formula & space group & system & experimental value & method & remark & result \\
\hline
NaLiRaSnSe4 & I-4 & (001)-plane biaxial strain: -2.4%, cell clamped out of plane & - & HSE06 hybrid DFT & - & theoretical band gap E_g 3.02 eV \\
Hf5Ta & P-62m & - & - & WC & - & average DOS within approximately ±0.2 eV of the Fermi level 1.226 states/eV per atom \\
C6H3Cl2NO2 & P21/m & at 6 GPa & - & PBEsol+D3 & - & reciprocal of the direction-averaged inverse hole effective mass 3.232 m_e \\
Co3Ru2 & P4/mmm & - & - & BEEF-vdW & doubtful & average volume per atom 12.1 Å3/atom \\
CsCd4Bi3 & P4/mmm & - & - & PBEsol+D3(BJ) & doubtful: it relaxed to a cell whose proportions differ from the given one's by over 8% & average volume per atom 30.3 Å3/atom \\
C2H7NS & Cc & at 4.5 GPa & - & HSEsol & - & theoretical E_g (direct) 5.340 eV \\
GeSi10C5 & P3m1 & under 16 GPa & - & SevenNet-0 (machine-learned potential) & - & average volume per atom 11.6 Å3/atom \\
Sc2TiO & P63/mmc & - & - & OFR2 & - & average DOS within approximately ±0.2 eV of the Fermi level 0.823 states/eV per atom \\
FeRhAl2 & P4/mmm & lattice parameters set to FeCoAl2 values & - & SevenNet-0 (machine-learned potential) & - & bulk modulus B 316 GPa \\
Al5N2P2As & I-4m2 & - & - & r2SCAN meta-GGA & - & E_form -0.78 eV/atom \\
AlSiO3 & P-31m & (0001)-plane biaxial strain: +1.5%, cell clamped out of plane & - & G0W0+BSE & - & ground-state direct-exciton binding energy 0.814 eV; first bright exciton energy E_X 7.126 eV; refractive index at λ = 589 nm from the Bethe–Salpeter equation 1.735 \\
CH6N4O4 & P21/c & at 4 GPa & CH6N4O4 (P21/c) at ambient pressure: volume 9.09 Å³/atom (296 K, diffraction) & HSE06+D3 & - & average volume per atom 7.7 Å3/atom \\
Na2SrCdSb2 & P-4m2 & - & - & DD-PBE0 & - & theoretical band gap E_g 0.84 eV \\
BaRh3Sn2 & P6/mmm & - & - & HSE06 hybrid DFT & doubtful: it includes the strain energy of another functional's geometry & E_form -0.74 eV/atom \\
Fe3Pt2Co3 & P-4m2 & - & - & SevenNet-l3i5 (machine-learned potential) & without LO-TO splitting & highest Γ-point phonon frequency 229 1/cm \\
SrCuF4 & I4/mcm & - & - & r2SCANh & - & largest single-site spin moment (m_max) 0.789 Bohr magnetons \\
Ti2MoGe6 & C222 & (001)-plane biaxial strain: +1%, cell clamped out of plane & - & TASK & - & average DOS within approximately ±0.2 eV of the Fermi level 0.287 states/eV per atom \\
CaNi2As2 & P4/nmm & (001) plane strained biaxially by -3% & - & DFT (PBEsol) & - & E_strain 13.99 meV per atom; ⟨σ_∥⟩ (tension positive) -4.623 GPa \\
Mg7Sn & Fm-3m & - & - & SOGGA11 & - & average volume per atom 24.4 Å3/atom \\
Ru6Al5Ge & Cmmm & - & - & PET-MAD-S 1.6 (machine-learned potential) & - & bulk modulus B 203 GPa \\
Y4Sb3S & Pmm2 & - & - & WC & - & average DOS within approximately ±0.2 eV of the Fermi level 0.361 states/eV per atom \\
Mg2PbZnSe4 & Pm & - & - & DFT (PBEsol) & - & average volume per atom 26.6 Å3/atom \\
ordered GaSe0.75S0.25 & Cm & Cm configuration, 50% heteroatomic pairs & - & r2SCAN+D3(BJ)-ATM & - & average volume per atom 24.0 Å3/atom \\
MgTi3C & Pm-3m & - & - & r2SCAN meta-GGA & - & average DOS within approximately ±0.2 eV of the Fermi level 0.557 states/eV per atom \\
SrNiCl6 & R-3 & - & - & SCAN+rVV10 & - & E_form -1.41 eV/atom \\
La2Ni3ZnSb4 & P-4m2 & uniaxial strain ∥ [110]: +1%, transverse dimensions constant & - & DFT (PBEsol) & doubtful: the average over energy may be far from the value at the Fermi level itself, and can even change the other way & average DOS within approximately ±0.2 eV of the Fermi level 0.402 states/eV per atom \\
ordered SnSe0.5Te0.5 & Pmn21 & lattice parameters set to Ge2SeTe values & - & HSE06 hybrid DFT & - & theoretical band gap E_g 0.00 eV \\
CdInPS & R3m & - & - & OFR2 & - & theoretical band gap E_g 0.84 eV \\
Os4O5 & Cmcm & lattice parameters set to Fe4O5 values & - & r2SCAN meta-GGA & - & average distance from each atom to its closest neighbor 1.908 Å; mean distance d_avg of the 6 nearest atoms from the Os site 2.151 Å \\
VFeIrNi & Pmmm & - & - & DFT-LDA & doubtful & average DOS within approximately ±0.2 eV of the Fermi level 0.696 states/eV per atom; mean Fermi speed 3.009 10⁵ m/s; spin polarization P close to the Fermi level -30.99 %; largest single-site spin moment (m_max) 1.820 Bohr magnetons \\
CoAg2Ni6Cu6 & Fmm2 & - & - & EAM (force field) & - & average volume per atom 12.3 Å3/atom \\
CoNi2InSb & P3m1 & - & - & PET-OMat-S (machine-learned potential) & - & lowest zone-center optical phonon frequency (negative if imaginary) 82.25 1/cm \\